{"compound": "trigonal Al2GaPAs2", "space_group": "P3m1, #156", "system": "pressurized to 6 GPa", "method": "HSE06@PBE", "computed min. direct gap [eV]": 2.623}
{"compound": "orthorhombic ZnCd3Te2Se2", "space_group": "Amm2, #38", "system": "uniaxially strained by -1.2% along [001]", "method": "DFT-LDA", "computed min. direct gap [eV]": 0.217}
{"compound": "Ba4Ti2PtO10", "space_group": "Cmce", "system": "+1% uniaxial strain along [010]", "method": "HSE06 hybrid DFT", "computed min. direct gap [eV]": 3.731}
{"compound": "monoclinic VTa3O10", "space_group": "Pm, #6", "system": "(001)-plane biaxial strain: +3.6%, cell clamped out of plane", "method": "vdW-DF-cx", "computed min. direct gap [eV]": 1.465}
{"compound": "HfSSe", "space_group": "P3m1", "system": "+3% biaxial strain in the (0001) plane, other dimensions held", "method": "rev-vdW-DF2", "computed min. direct gap [eV]": 1.653}
{"compound": "Na3NbO8", "space_group": "I-42m", "method": "DFT (PBEsol)", "computed min. direct gap [eV]": 2.548}
{"compound": "monoclinic HgAg2SiO4", "space_group": "Pc, #7", "system": "uniaxially strained by +1.6% along [010]", "method": "HSE06 hybrid DFT", "computed min. direct gap [eV]": 1.073}
{"compound": "monoclinic Si2GeO6", "space_group": "C2, #5", "method": "HSE06@PBE", "computed min. direct gap [eV]": 6.867}
{"compound": "cubic AlRbO2", "space_group": "Fd-3m, #227", "system": "-0.8% equibiaxial strain in (111)", "method": "HSE06@PBE", "computed min. direct gap [eV]": 5.089}
{"compound": "orthorhombic WZrGa2O8", "space_group": "Amm2, #38", "method": "r2SCAN meta-GGA", "computed min. direct gap [eV]": 3.773}
{"compound": "Bi5SbS9", "system": "sheet, +3% biaxial strain in its plane", "method": "HSE03", "computed min. direct gap [eV]": 1.275}
{"compound": "monoclinic GeHfO4", "space_group": "P21/m, #11", "system": "uniaxially strained by +1.5% along [100]", "method": "DFT (PBEsol)", "remark": "doubtful: the cell may not be fully relaxed", "computed min. direct gap [eV]": 4.190}
{"compound": "monoclinic Al3GaP3As", "space_group": "Cm, #8", "system": "(001)-plane biaxial strain: +2%, cell clamped out of plane", "method": "HSE06@PBE", "computed min. direct gap [eV]": 2.416}
{"compound": "rhombohedral ZnMgO2", "space_group": "R-3m, #166", "method": "HSE06@PBE", "computed min. direct gap [eV]": 4.873, "measured": "ZnMgO2 (alloy, P63mc): band gap = 4.5 eV (film)"}
{"compound": "monoclinic NbTaLa2O8", "space_group": "C2, #5", "method": "AM05", "computed min. direct gap [eV]": 3.985}
{"compound": "monoclinic Ti2SrBaO6", "space_group": "Pm, #6", "system": "+2.4% equibiaxial strain in (001)", "method": "PBE0", "computed min. direct gap [eV]": 4.533, "measured": "Ti2SrBaO6 (alloy, Pm-3m): smallest direct gap = 3.96 eV (film, optical transmittance)"}
{"compound": "tetragonal SnPb2O4", "space_group": "P42/mbc, #135", "system": "(100)-plane biaxial strain: +2.4%, cell clamped out of plane", "method": "PBEsol0", "computed min. direct gap [eV]": 3.766}
{"compound": "orthorhombic MoW2O9", "space_group": "Cmmm, #65", "system": "+3.38% [010]/[100] shear strain", "method": "DFT (PBEsol)", "computed min. direct gap [eV]": 0.908}
{"compound": "trigonal Zn3MgO4", "space_group": "P3m1, #156", "system": "-1% equibiaxial strain in (0001)", "method": "HSE06@PBE", "computed min. direct gap [eV]": 2.988, "measured": "Zn3MgO4 (alloy, P63mc): band gap = 3.83 eV (film, optical absorption)"}
{"compound": "rhombohedral ZnRb4PAs", "space_group": "R3m, #160", "system": "at the lattice parameters of K4ZnPAs", "method": "r2SCAN meta-GGA", "computed min. direct gap [eV]": 1.490}
{"compound": "W2S3Se", "space_group": "P3m1", "method": "PBEsol0", "computed min. direct gap [eV]": 2.528}
{"compound": "tetragonal Ta2Bi2SrO9", "system": "(001)-plane biaxial strain: -3%, cell clamped out of plane", "method": "DFT (PBEsol)", "computed min. direct gap [eV]": 2.401, "measured": "unstrained Ta2Bi2SrO9 (Cmc21): band gap = 3.94 eV (photoconductivity)"}
{"compound": "rhombohedral SiGe", "space_group": "R-3m, #166", "method": "HSEsol", "computed min. direct gap [eV]": 0.994}
{"compound": "polar orthorhombic HfO2", "space_group": "Pca21, #29", "system": "uniaxially strained by +0.5% along [100]", "method": "HSE06@PBE", "computed min. direct gap [eV]": 6.513, "measured": "unstrained HfO2 (monoclinic, P21/c): smallest direct gap = 5.61 eV (powder, 300 K, diffuse reflectance)"}